Computed values

Formula	Space group	System	Functional	Remark	Result	measured
WReTe4	P-6m2	-	DFT-PBE	-	DOS near E<sub>F</sub> (about ±0.2 eV) 0.600 states/eV per atom	-
Ca<sub>2</sub>P	R-3m, #166	(0001) biaxial strain, ε = -0.5%	WC	-	DOS near E<sub>F</sub> (about ±0.2 eV) 0.608 states/eV per atom; average v<sub>F</sub> 2.962 10⁵ m/s	-
HfPdSe2Te2	Pm	-	DFT (LDA)	-	DOS near E<sub>F</sub> (about ±0.2 eV) 0.335 states/eV per atom	-
B11 CuTi	-	-	DFT-PBEsol	-	DOS near E<sub>F</sub> (about ±0.2 eV) 0.602 states/eV per atom; average v<sub>F</sub> 3.928 10⁵ m/s; temperature of fusion (T<sub>fus</sub>) 1201 K	melting point = 1258 K
Ga<sub>2</sub>La	P6/mmm, #191	+1% biaxial (0001) strain at constant perpendicular cell length	revPBE+D3(BJ)	-	DOS near E<sub>F</sub> (about ±0.2 eV) 0.494 states/eV per atom; average v<sub>F</sub> 5.203 10⁵ m/s; total energy per atom referenced to zero strain 2.956 meV per atom; ⟨σ<sub>∥</sub>⟩ (tension positive) 1.983 GPa	-
AsTe	Fm-3m, #225	(111) biaxial strain, ε = +1%	DFT-PBE	doubtful	DOS near E<sub>F</sub> (about ±0.2 eV) 0.577 states/eV per atom; average v<sub>F</sub> 14.16 10⁵ m/s	-
NbVS<sub>4</sub>	Cmmm, #65	external pressure of 8 GPa	DFT-PBE	-	DOS near E<sub>F</sub> (about ±0.2 eV) 0.612 states/eV per atom	-
NbTaC<sub>2</sub>	P4/mmm, #123	(110) biaxial strain, ε = +1.5%	DFT (LDA)	-	DOS near E<sub>F</sub> (about ±0.2 eV) 0.341 states/eV per atom; average v<sub>F</sub> 8.446 10⁵ m/s; total energy per atom referenced to zero strain 12.35 meV per atom; ⟨σ<sub>∥</sub>⟩ (tension positive) 11.56 GPa	-
CrB-type vanadium monoboride	-	+1.5% biaxial (001) strain at constant perpendicular cell length	DFT-PBE	-	DOS near E<sub>F</sub> (about ±0.2 eV) 0.323 states/eV per atom; average v<sub>F</sub> 3.746 10⁵ m/s; total energy per atom referenced to zero strain 8.426 meV per atom; ⟨σ<sub>∥</sub>⟩ (tension positive) 9.614 GPa	-
VTiSi2	P21/m	-	DFT (LDA)	-	DOS near E<sub>F</sub> (about ±0.2 eV) 0.698 states/eV per atom	-
SnCoH<sub>3</sub>	Cmcm, #63	-	r²SCAN+rVV10	-	DOS near E<sub>F</sub> (about ±0.2 eV) 0.373 states/eV per atom	-
ZnCaGeSb<sub>2</sub>	P-6m2, #187	constrained to the CaZnGeAs<sub>2</sub> lattice	DFT (LDA)	-	DOS near E<sub>F</sub> (about ±0.2 eV) 0.363 states/eV per atom	-